DFT results

| Crystal | Symmetry | Functional | Volume [Å³ per atom] | measured |
|---|---|---|---|---|
| Al$_2$Au$_9$Ca$_3$ | Immm, no. 71 | DFT-r2SCAN | 20.4 | - |
| GaLaCs$_2$Cl$_6$ | Fm$\bar{3}$m, no. 225 | r²SCAN+rVV10 | 35.2 | - |
| Pt$_3$RhW | C2/c, no. 15 | DFT-r2SCAN | 14.9 | - |
| Rb$_6$I$_2$BrCl$_3$ | C2/m, no. 12 | r²SCAN+rVV10 | 40.1 | - |
| AgPd(BF4)F2 | P1 | DFT-r2SCAN | 13.9 | - |
| SrTiF$_6$·2H$_2$O | P2$_1$/c, no. 14 | DFT-r2SCAN | 11.4 | - |
| Bi$_2$Pd$_9$Nb | P4/mmm, no. 123 | DFT-r2SCAN | 16.7 | - |
| VNb$_2$FeSe$_{10}$ | Pm, no. 6 | r²SCAN+rVV10 | 21.7 | - |
| Zn$_2$SrNa$_2$O$_4$ | C2/m, no. 12 | DFT-r2SCAN | 14.5 | - |
| Ga$_2$Ti$_6$P | P$\bar{6}$2m, no. 189 | DFT-r2SCAN | 15.9 | - |
| Yb$_2$BaO$_4$ | Pnma, no. 62 | DFT-r2SCAN | 15.0 | - |
| MnNa$_2$Si$_2$O$_6$ | Pnnm, no. 58 | r²SCAN+U | 11.8 | - |
| K$_2$HfAs$_2$O$_8$ | P$\bar{3}$, no. 147 | DFT-r2SCAN | 17.1 | - |
| Cu2Pd3Se8 | C2/m | DFT-r2SCAN | 21.0 | - |
| In$_5$LiSe$_8$ | P$\bar{4}$2m, no. 111 | r²SCAN+rVV10 | 28.0 | - |
| IrNi$_3$Ca$_2$Sb$_4$ | P$\bar{4}$m2, no. 115 | DFT-r2SCAN | 20.1 | - |
| InY$_3$K$_4$S$_8$ | R$\bar{3}$m, no. 166 | r²SCAN+rVV10 | 25.1 | - |
| Ca2CoCuN | P4/mmm | DFT-r2SCAN | 17.5 | - |
| ZnLa$_2$Te | Cmcm, no. 63 | r²SCAN+rVV10 | 31.1 | - |
| InTe | P4/m, no. 83 | r²SCAN+rVV10 | 36.4 | InTe (Fm-3m): volume 29.22 Å³/atom (diffraction) |
| C$_{10}$H$_{18}$CaCl$_2$N$_2$O$_4$ | P2$_1$/c, no. 14 | r²SCAN+rVV10 | 9.3 | - |
| C$_6$H$_{12}$Cl$_2$GeSe$_2$ | Cmc2$_1$, no. 36 | r²SCAN+rVV10 | 11.8 | volume 12.11 Å³/atom (120 K, diffraction) |
| NbFeSr$_4$O$_8$ | Cmmm, no. 65 | r²SCAN+U | 14.1 | - |
| ZnRhCoGe | F$\bar{4}$3m, no. 216 | DFT-r2SCAN | 12.7 | - |